Simulation summary

Task: estimate the r²SCAN result for KU2O6 (space group Fm-3m).
Answer: energy to create one oxygen vacancy on a crystal facet 3.07 eV

Q: What does r2SCAN+rVV10 give for InS (space group R-3m)?
A: The crystallographic density D$_x$ is 4.61 g/cm^3, the energy relative to the most stable decomposition products is 18 meV/atom and the atomization energy per atom is 3.55 eV atom⁻¹.
Experiment gives InS (orthorhombic, Pnnm) a density of 5.2 g/cm³ (298 K).

Task: estimate the r²SCAN result for the (100) surface of MnFeCo2 (space group Fm-3m).
Answer: γ$_{surf}$ 2.60 J m⁻²

Q: What does r²SCAN give for InLa$_4$Mg$_3$ (space group R$\bar{3}$m, #166)?
A: The E$_{form}$ is -0.26 eV atom⁻¹.

Q: What does r2SCAN+rVV10 give for an Ag$_5$Ba$_2$LaS$_6$(001) slab (space group C2/m, #12) (remark: may be polar)?
A: The γ$_{surf}$ is 0.80 J m⁻².

Q: What does r²SCAN give for $\mathrm{C_{i}}$ in GeNb$_5$ (space group Cmmm, #65)?
A: The C–host binding energy for a single guest atom is 0.56 eV, the lattice volume expansion due to a single carbon interstitial is 8.7 Å3 and the Δμ$_{tot}$ of the cell upon incorporation of a single C atom is 0.00 Bohr magnetons.

Q: What does r²SCAN give for clinobarylite (BaBe$_2$O$_7$Si$_2$)?
A: The mean atomic volume is 11.2 Å³/atom.
Measurements on it find a volume of 11.16 Å³/atom (293 K, diffraction).

Q: What does r²SCAN give for a CuS$_3$SrY(101) slab (space group Pnma, #62)?
A: The ionization potential is 4.68 eV.